{"formula": "tetradymite-type Sb2SeTe2", "sg": "R-3m", "case": "+1.5% uniaxial strain along [11-20]", "xc": "SevenNet-0+D3(BJ) (machine-learned potential)", "remark": "without LO-TO splitting", "maximum zone-center phonon frequency (no LO-TO splitting) [cm-1]": 175, "expt.": "unstrained Sb2SeTe2 (rhombohedral tetradymite-type, R-3m): highest zone-centre phonon 168 cm⁻¹ (300 K, polarised micro-Raman)"}
{"formula": "tetragonal Fe2PdPt", "sg": "P4mm, #99", "xc": "PET-OMat-S (machine-learned potential)", "C44 [GPa]": 61.44, "ν (Hill average)": 0.400, "polycrystalline longitudinal elastic wave velocity vl [km/s]": 4.162, "aggregate shear-wave velocity VS [km/s]": 1.697, "θD^el [K]": 238.1}
{"formula": "orthorhombic Ga2MgAs2", "sg": "Cmmm, #65", "xc": "PET-OMAD-S (machine-learned potential)", "mean atomic volume [Å^3/atom]": 20.2}
{"formula": "tetragonal GeSiO4", "sg": "P-421m, #113", "case": "in the unit cell of SnSiO4", "xc": "GGA-PBE", "remark": "doubtful", "static relative permittivity": 68.5}
{"formula": "Ba3B2Mn3O12", "sg": "P-62m", "xc": "PBE+U", "ΔEf [eV atom⁻¹]": -2.52}
{"formula": "rock-salt SnSb", "sg": "Fm-3m", "xc": "SCAN", "mean density of states in a window of roughly ±0.2 eV centred on EF [states/eV per atom]": 0.456, "average band velocity magnitude at EF [10⁵ m/s]": 13.72}
{"formula": "rhombohedral HgCdSTe", "sg": "R3m, #160", "case": "+3% isotropic strain within the (0001) plane", "xc": "r²SCAN", "mean atomic volume [Å^3/atom]": 31.5}
{"formula": "tetragonal CrVN2", "sg": "P4/mmm, #123", "xc": "SevenNet-l3i5 (machine-learned potential)", "C44 [GPa]": 28.10, "ν (Hill average)": 0.414}
{"formula": "AlB2-type niobium diboride", "xc": "RPBE", "remark": "doubtful: it includes the strain energy of another functional's geometry", "ΔEf [eV atom⁻¹]": -0.72, "expt.": "formation enthalpy -60 kcal/mol (298 K)"}
{"formula": "rhombohedral AgLaO2", "sg": "R-3m, #166", "xc": "PET-OMAD-S (machine-learned potential)", "remark": "without LO-TO splitting", "maximum zone-center phonon frequency (no LO-TO splitting) [cm-1]": 557}
{"formula": "rhombohedral SiSn", "sg": "R-3m, #166", "xc": "r²SCAN", "remark": "doubtful", "average band velocity magnitude at EF [10⁵ m/s]": 4.661}
{"formula": "zircon-type ScPO4", "sg": "I41/amd", "case": "-0.75% uniaxial strain along [110]", "xc": "r²SCAN", "remark": "doubtful", "average electron effective mass [mₑ]": 2.56}